## L12 NbRh3
LAK results
enthalpy of formation: -0.53 eV/atom

## monoclinic LaSbS2Br2 in P21/c
HSE06 hybrid DFT results
a: 8.763 Å
cell length b: 9.228 Å
c lattice constant: 18.556 Å
beta: 103.15 °

## AuCu3-type YPd3
PBE+D3 results
enthalpy of formation: -0.88 eV/atom
measured: formation enthalpy -316 kJ/mol (give or take 0.067, by direct synthesis calorimetry)

## monoclinic BiCdO2Cl in P21/m
DFT (PBE) results
V/N: 20.9 A^3/atom
measured: volume 18.65 Å³/atom (293 K, diffraction)

## red bronze KMo3O9
RPBE results
V/N: 21.8 A^3/atom
measured: volume 13.59 Å³/atom (diffraction)

## skutterudite CoAs3
vdW-DF-cx results
V/N: 17.1 A^3/atom
measured: volume 17.26 Å³/atom (diffraction)

## orthorhombic KGaSnSe4 in I222
DFT-LDA results
a: 6.339 Å
cell length b: 7.899 Å
c lattice constant: 7.904 Å

## 3R-CuAlO2
HSE06 hybrid DFT results
a: 2.855 Å
c lattice constant: 16.933 Å
measured: a = 2.86, c = 16.95 Å (delafossite)

## orthorhombic Ir2S3 in Pbcn
PET-OMat (a learned potential that was trained on PBE), at its own relaxed structure and not DFT's results
V/N: 16.1 A^3/atom

## FeSb2O4 in P42/mbc
BLYP results
V/N: 17.2 A^3/atom
measured: volume 15.60 Å³/atom (diffraction)

## monoclinic Tl2Hg3Se4 in C2/c
B3LYP results
remark: it relaxed far from the starting structure
calculated E_g (direct): 2.79 eV
measured: optical gap 1.57 eV (at an unstated temperature)

## ferrosilite (FeSiO3) in Pbca
RPBE results
V/N: 12.7 A^3/atom
measured: volume 10.94 Å³/atom (297 K, diffraction)

## rock-salt PbSe in Fm-3m
DFT-LDA results
remark: without LO-TO splitting
highest optical phonon frequency at Γ: 56 cm^-1
measured: zone-centre TO phonon 44 cm⁻¹ (300 K)

## cubic Nb3Ir in Pm-3n
vdW-DF2 results
a: 5.274 Å
measured: a = 5.139 Å (A15)

## α-NiS in P63/mmc
r2SCAN0 results
a: 3.492 Å
c lattice constant: 5.598 Å
measured: a = 3.42, c = 5.3 Å (β, B8)

## tetragonal CsO2 in I4/mmm
rev-vdW-DF2 results
V/N: 22.9 A^3/atom
measured: volume 24.55 Å³/atom (diffraction)

## sphalerite-type CuF
LAK results
V/N: 14.3 A^3/atom

## orpiment (As2S3) in P21/c
optB88-vdW results
a: 4.229 Å
cell length b: 9.655 Å
c lattice constant: 12.352 Å
beta: 109.59 °
measured: a = 4.263, b = 9.606, c = 12.184 Å (monoclinic alpha (orpiment), 300 K, P21/c setting, synchrotron powder XRD, on the paper's own axes)

## cubic Co3S4 in Fd-3m
r2SCAN+rVV10 results
enthalpy of formation: -0.56 eV/atom
measured: formation enthalpy -358.99 kJ/mol (298 K)

## orthorhombic KNb3O8 in Cmcm
BEEF-vdW results
enthalpy of formation: -2.65 eV/atom

## zircon-type ScPO4
BLYP results
remark: the highest of several in any direction
zone-centre longitudinal optic mode frequency: 1128 cm^-1

## CsCdInTe3 in C2/c
HSE06+D3 results
remark: it relaxed far from the starting structure
calculated energy band gap: 2.17 eV
measured: band gap 1.78 eV (monoclinic)

## Nb in Im-3m
SCAN results
a: 3.297 Å
measured: a = 3.307 Å (bcc)

## C54 TiSi2
optB86b-vdW results
enthalpy of formation: -0.56 eV/atom
measured: formation enthalpy -42.9 kcal/mol (298 K)

## NaV2O5 in Pmmn, on the r2SCAN+U structure
PBEsol+U results
remark: on the structure from r²SCAN+U, of the electrons alone, at long wavelengths
optical index n: 2.90
n_max − n_min: 2.18

## rhombohedral NaInO2 in R-3m
r2SCAN0 results
calculated energy band gap: 4.85 eV
measured: band gap 3.9 eV (rhombohedral delafossite, powder, diffuse reflectance spectroscopy)

## Mn7SiO12 in I41/acd
optB88-vdW results
a: 9.488 Å
c lattice constant: 18.667 Å
measured: a = 9.408, c = 18.668 Å (braunite)

## cubic Ni2ZrAl in Fm-3m
revPBE+D3 results
net magnetic moment μ: 0.00 μ_B/atom

## normal spinel MgAl2O4
LAK results
single-crystal elastic constant C33: 290 GPa
single-crystal elastic constant C44: 159 GPa
single-crystal elastic constant C66: 159 GPa
measured: C44 157.58 GPa (spinel, single crystal, 298 K)

## cubic Mn3Al2Si3O12 in Ia-3d
PBE+U results
remark: in its own antiferromagnetic order
net magnetic moment μ: 0.00 μ_B/atom

## zinc-blende CuBr
revPBE results
transverse optical phonon frequency at the Γ point: 102 cm^-1
measured: zone-centre TO phonon 125 cm⁻¹ (zincblende)

## orthorhombic SrTa2O6 in Pnma
optB88-vdW results
a: 11.101 Å
cell length b: 7.667 Å
c lattice constant: 5.636 Å
measured: a = 11.013, b = 7.632, c = 5.621 Å (diffraction, on the paper's own axes)